Simulation summary

| compound | symmetry | method | calculated largest energy gap near the Fermi level [eV] | calculated highest occupied to lowest unoccupied eigenvalue gap [eV] | measured |
|---|---|---|---|---|---|
| magnesium germanium nitride | R$\bar{3}$m | DFT (PBE) | 2.265 | 2.265 | MgGeN2 (Pna21): band gap = 4.28 eV (film, optical transmittance) |
| ScGaZnO$_4$ | R3m | HSE06 hybrid DFT | 4.189 | 4.189 | - |